First-principles data

compound, symmetry, system, lab value, functional, remark, result
orthorhombic NiPt3S4(110), "Pmmm, orthorhombic", 12.0 Å film, -, SevenNet-0 (machine-learned potential), -, surface energy γ 0.43 J m-2
tetragonal Bi2O2Se, "I4/mmm, tetragonal", -, "a = 3.89 Å (body-centred tetragonal layered, X-ray diffraction)", GGA-PBE, -, unit-cell edge length a 3.927 Å; unit-cell edge length c 12.40 Å
trigonal ordered MoS0.5Se1.5, "P3m1, trigonal", "vanadium on the molybdenum site (next to 6 Se), 1 in 8", -, DFT-LDA, doubtful, total spin moment m_s of the cell 0.001 μB; largest single-site spin moment (m_max) 0.000 μB
zinc blende BP(110), -, 6.4 Å film, -, PBEsol+D3, doubtful: it includes the strain energy of another functional's geometry, surface energy γ 2.44 J m-2
orthorhombic Pt2Ni2FeY, "Amm2, orthorhombic", -, -, GGA-PBEsol, -, average volume per atom 15.1 A^3/atom
Co2Pd, I4/mmm, "(110) surface, 3.7 Å film", -, GGA-PBEsol, -, "near-Fermi-level density of states (DOS, window half-width ≈ 0.2 eV) 1.292 states/eV per atom; spin polarisation in the vicinity of the Fermi level -72.93 %; largest single-site spin moment (m_max) 1.928 μB"
cubic PdKCsF6, "F-43m, cubic", -, -, GGA-PBEsol, -, enthalpy of formation -2.12 eV/atom
rhombohedral Zr2CSe, "R-3m, rhombohedral", "tungsten on the zirconium site, 1 in 14", -, GGA-PBE, -, energy of substitution 2.63 eV
AuMg3, -, "film, in (0001) orientation,, about 8 Å thick, with Mn for the outermost Mg", -, DFT-LDA, -, work function φ 3.96 eV
tetragonal PaYO4, "I41/amd, tetragonal", -, -, GGA-PBEsol, -, unit-cell edge length a 5.331 Å; unit-cell edge length c 10.65 Å
GaAs(110), -, 4.1 Å film, "ionisation energy = 5.47 eV (single crystal, (110) face, cleaved surface, photoelectric yield spectra)", GGA-PBE, -, ionization energy 5.22 eV
hexagonal GaSe, "P-6m2, hexagonal", "two-dimensional structure, 4 layers", GaSe (phase not stated): electron affinity = 3.35 eV, DFT-LDA, -, electron affinity (EA) 4.47 eV
CSi7, P1, "neutral Si vacancy (site 6 of 7), under -0.75% of biaxial strain in the (001) plane (on the ordered crystal's own axes), 32-atom cell, C-rich", -, r²SCAN, doubtful: it includes the strain energy of another functional's geometry, defect formation enthalpy ΔH_f 2.57 eV
alpha-PbO2-type SnO2, "Pbcn, orthorhombic", -, SnO2 (P42/mnm): volume = 11.92 Å³/atom (diffraction), GGA-PBE, -, average volume per atom 12.3 A^3/atom
monoclinic Ga2In2PAs2Sb, "Pm, monoclinic", -, -, GGA-PBEsol, -, computed E_g 0.00 eV
SnBiSbTe4, R3m, "neutral Te vacancy (next to 3 Bi), 28-atom cell, from the pure elements", -, DFT-LDA, doubtful: it includes the strain energy of another functional's geometry, defect formation enthalpy ΔH_f 1.81 eV
monoclinic GaFe2N(100), "P21, monoclinic", 8.1 Å film, -, PET-OMat-S (machine-learned potential), -, surface energy γ 0.65 J m-2
monoclinic ordered Sb2Se1.5Te1.5, "Pm, monoclinic", -, -, r2SCAN+D4, doubtful: the gap is so narrow that the bands may be inverted, hole effective mass (harmonic mean over directions) 0.261 m0
TlIn, R-3m, "(11-20) surface, 10.4 Å film", -, revPBE, -, "near-Fermi-level density of states (DOS, window half-width ≈ 0.2 eV) 0.670 states/eV per atom"
tetragonal VNa3O4, "I-42m, tetragonal", -, -, PBE0+D3(BJ), -, computed widest gap in the density of states around E_F 6.359 eV; computed ε(lowest unoccupied) − ε(highest occupied) 6.359 eV
hexagonal Mo2WTaSe8, "P-6m2, hexagonal", "neutral antisite tungsten on the molybdenum sublattice, 36-atom cell, from the pure elements", -, PET-OMat-S (machine-learned potential), doubtful: it includes the strain energy of another functional's geometry, defect formation enthalpy ΔH_f 0.42 eV
rhombohedral AlTaCSi, "R3m, rhombohedral", -, -, GGA-PBE, -, unit-cell edge length a 3.052 Å; unit-cell edge length c 19.81 Å
monoclinic ordered PbSi1.5Ge2.5, "Cm, monoclinic", -, -, rSCAN, -, "near-Fermi-level density of states (DOS, window half-width ≈ 0.4 eV) 0.103 states/eV per atom"
orthorhombic ordered Ta0.75Nb0.25W, "Pmmm, orthorhombic", -, -, PET-OMat-S (machine-learned potential), -, average volume per atom 17.1 A^3/atom